DFT (r2SCAN) predicts that Pa₂CoB₁₀ [Pbam] has a volume of 9.6 Å^3/atom.
r2SCAN+U gives spinel cobaltosic oxide a volume of 9.4 Å^3/atom. Measurements on Co3O4 (Fd-3m) find a volume of 9.43 Å³/atom (296 K, diffraction).